crystal, space group, system, functional, remark, result, measured
orthorhombic CdHgPb6Se2Te6, "Imm2, #44", -, PET-OMat-S (machine-learned potential), -, transverse sound velocity vt of the polycrystalline aggregate 1.291 km s⁻¹; θD from elastic constants 131.1 K, -
rhombohedral NbS2, "R-3m, #166", "2D sheet, 4L", LDA+SOC, -, "near-Fermi-level density of states (DOS, window half-width ≈ 0.2 eV) 0.571 states/eV per atom", -
cubic CdO (110), "F-43m, #216", thickness t = 9.1 Å, r2SCAN+D4, -, E_vac − E_CBM 5.1 eV, -
orthorhombic MoSi4W, "Cmme, #67", "W_{Mo} (q = 0), 36-atom supercell, elemental reference states", optB88-vdW, doubtful: it includes the strain energy of another functional's geometry, formation enthalpy 0.3 eV, -
InGaAl2N4, P-42m, "Mg substituting for In, 1 in 4", PET-OMat-S (machine-learned potential), -, energy of substitution -0.8 eV, -
Si4CGe3, R3m, -, PBEsol, -, "near-Fermi-level density of states (DOS, window half-width ≈ 0.4 eV) 0.085 states/eV per atom", -
Ru3AlSi2, P-3m1, -, PBEsol, -, enthalpy of mixing ΔH_mix from the Pm-3m end members RuAl and RuSi -62.74 meV/atom; Hill-averaged Poisson ratio 0.293; polycrystalline longitudinal elastic wave velocity vl 7.094 km s⁻¹; transverse sound velocity vt of the polycrystalline aggregate 3.840 km s⁻¹; θD from elastic constants 550.1 K, -
orthorhombic Si5Sn3, "Amm2, #38", -, PET-OMat-S (machine-learned potential), -, enthalpy of formation 0.2 eV atom⁻¹, -
In2STe, -, 2D sheet, RPBE, doubtful, E_vac − E_CBM 3.7 eV, -
O4Sr2V, -, "(001)-oriented film, with a thickness of about 13 Å", HSE06, -, calculated band gap 0.0 eV, -
hexagonal La5Sn3, "P6_3/mcm, #193", "H_{i} (q = 0), simulation box of 32 atoms", r²SCAN, -, "near-Fermi-level density of states (DOS, window half-width ≈ 0.4 eV) 0.838 states/eV per atom", -
orthorhombic Cd3CoS4, "Amm2, #38", -, optB88-vdW, -, calculated band gap 0.2 eV, -
tetragonal CuNaSe (100), "P4/nmm, #129", thickness t = 8.1 Å, PBEsol, -, E_vac − E_CBM 3.2 eV, -
cubic C4Si3Sn, "P-43m, #215", -, PBEsol, -, conduction-band effective mass 0.60 m0, -
Sb4S3Te3, P21/m, -, PBE+D3(BJ), -, volume 28 Å^3/atom, -
monoclinic Hf2S7Sn2Te, "Cm, #8", "Te_{i} (q = 0), simulation box of 24 atoms", r²SCAN, -, maximum host-atom displacement Δr_max 0.169 Å, -
rhombohedral GeSi (0001), "R-3m, #166", "film thickness: 12.8 Å, termination: H", HSE06@PBE, -, calculated smallest valence-to-conduction band gap at the same k-point 1.790 eV, -
trigonal CdMgS2 (11-20), "P3m1, #156", thickness t = 8.1 Å, r²SCAN, -, surface formation energy 0.5 J m-2, -
HfZrN2, P-6m2, "C substituting for N (next to 6 Hf), 5.56% C", LDA, -, "near-Fermi-level density of states (DOS, window half-width ≈ 0.4 eV) 0.265 states/eV per atom", -
InAlPSb, P3m1, "neutral Al-on-P antisite, 36-atom cell", vdW-DF-cx, "doubtful: the moment doesn't fit the electron count, so bands are partly filled on this k-mesh", net spin magnetization integrated over the cell 1.498 μ_B; largest local magnetic moment (spin contribution) 0.376 μ_B, -
monoclinic O4TaY (001), "P2_1/c, #14", thickness t = 11.3 Å, PBE, -, ionization potential 6.1 eV, -
PdNiSi4, R-3m, "(11-20) surface, 7.9 Å film", PBEsol, -, average nearest-neighbor distance 2.360 Å; slab thickness d between the centres of the outermost atoms 6.062 Å; minimum nearest-neighbour distance 2.281 Å, -
diamond cubic Si, Fd-3m, -, GFN1-xTB (tight binding), -, VRH shear modulus G 47.10 GPa; polycrystalline Young's modulus (Hill) 119.0 GPa; C11 129.4 GPa; C12 61.33 GPa; C44 58.53 GPa; Hill-averaged Poisson ratio 0.264, "shear modulus 64.1 GPa, Young's modulus 169 GPa (along cantilever length), C11 165.7 GPa (diamond cubic, single crystal, 300 K, picosecond acoustics phonon imaging), C12 63.9 GPa (cubic, single crystal, 298 K), C44 79.5 GPa (diamond cubic, single crystal, 300 K, picosecond acoustics phonon imaging), Poisson's ratio 0.28 (cubic)"
W2MoSi6, C222, "(001) surface, 19.8 Å film", r²SCAN, -, work function Φ 4.1 eV, -